Simulation summary

Q: What does r2SCAN meta-GGA give for ZrRe2 in P6_3/mmc?
A: The total magnetic moment per atom is 0.0 μB per atom.

Task: estimate the r2SCAN+rVV10 result for PbHg2I6 in C2/m.
Answer: calculated band gap 1.6 eV

Q: What does r2SCAN+U give for HgCr2F6 in Fd-3m?
A: The calculated direct band gap is 1.23 eV.

Task: estimate the r2SCAN meta-GGA result for SrCdBi2 in I4/mmm.
Answer: density 8.07 g cm⁻³, ΔE vs. competing phases -4 meV per atom, atomization energy per atom 2.44 eV atom⁻¹ and DOS(E_F) 0.207 per eV per atom
When it is measured, the density is 8.35 g/cm³ (SrZnBi2 type, single crystal, X-ray density, X-ray diffraction).

Task: estimate the DFT (PBEsol) result for EuSeO3 in P-1.
Answer: Hubbard-I f-to-conduction-band excitation energy 2.5 eV

Q: What does r2SCAN meta-GGA give for K3Ni2O4 in Cmcm?
A: The density is 3.47 g cm⁻³, the ΔE vs. competing phases is -21 meV per atom, the atomization energy per atom is 3.98 eV atom⁻¹ and the DOS(E_F) is 0.45 per eV per atom.

Task: estimate the r2SCAN meta-GGA result for samarium sesquioxide (Sm2O3) in P6_322.
Answer: density 6.92 g cm⁻³ and ΔE vs. competing phases 437 meV per atom
Experiment gives Sm2O3 (phase not stated) a density of 7.43 g/cm³ (288 K, pycnometry).

Task: estimate the B3LYP result for Li3Ni2O2F3 in I4/mmm.
Answer: mean atomic volume 9 A^3/atom

Task: estimate the r2SCAN meta-GGA result for HfIr3B2 in P6/mmm.
Answer: density 16.75 g cm⁻³, ΔE vs. competing phases 134 meV per atom, atomization energy per atom 7.28 eV atom⁻¹ and DOS(E_F) 0.36 per eV per atom

Q: What does r2SCAN meta-GGA give for CsCuTiSe3 in Cmcm?
A: The mean atomic volume is 25 A^3/atom.

Q: What does r2SCAN meta-GGA give for Tl3FeO6 in Ia-3?
A: The mean atomic volume is 14 A^3/atom.

Q: What does DFT (PBE) give for Zr2CoH5 in I4cm?
A: The bulk modulus is 141 GPa.

Q: What does HSE06 hybrid DFT give for La2O2NF in C2/m?
A: The calculated direct band gap is 1.58 eV.

Task: estimate the r2SCAN meta-GGA result for FeNi3H in Pm-3m.
Answer: mean atomic volume 9 A^3/atom

Q: What does r2SCAN meta-GGA give for YRh2Sn in Fm-3m?
A: The maximum local magnetic moment is 0.38 μ_B, the μ_0M_s is 0.12 T, the magnitude of the spin polarization at the Fermi level is 18 % and the energy advantage of parallel spin alignment over the best alternative arrangement is 10.9 meV per magnetic atom.

Task: estimate the r2SCAN meta-GGA result for KGa(CO3)2 in R-3.
Answer: calculated band gap 4.6 eV

Q: What does r2SCAN meta-GGA give for ordered Na0.75Li0.25O in P-6m2?
A: The mean atomic volume is 11 A^3/atom.

Task: estimate the r2SCAN meta-GGA result for LiTlAlF6 in P-31c.
Answer: total magnetic moment per atom 0.0 μB per atom

Q: What does r2SCAN+rVV10 give for K2OsO2(OH)4 in I4mm?
A: The density is 4.16 g cm⁻³, the ΔE vs. competing phases is 101 meV per atom and the atomization energy per atom is 4.10 eV atom⁻¹.

Q: What does r2SCAN+rVV10 give for Fr4SnTe2Se in Cm?
A: The density is 5.49 g cm⁻³ and the ΔE vs. competing phases is 51 meV per atom.

Task: estimate the r2SCAN meta-GGA result for Ba2InO2N in Cmc2_1.
Answer: density 6.42 g cm⁻³, ΔE vs. competing phases 91 meV per atom and atomization energy per atom 4.61 eV atom⁻¹

Task: estimate the DFT (PBE) result for GdPt2Si2 in P4/nmm.
Answer: mean atomic volume 18 A^3/atom
In the lab, it shows a volume of 17.17 Å³/atom (diffraction).

Q: What does constrained RPA (on PBEsol's bands without spin) give for potassium tetrafluoroargentate(II) (K2AgF4) in P2_1/c?
A: The on-site Coulomb repulsion U in the frontier d bands from constrained RPA is 2.7 eV, the U_cRPA/W for the frontier d states is 5.56 and the energy needed to transfer an electron from one ion to another, normalized by its orbitals' broadening from hopping is 5.67.

Task: estimate the r2SCAN+rVV10 result for RbVF3 in R-3m.
Answer: density 4.26 g cm⁻³ and atomization energy per atom 4.78 eV atom⁻¹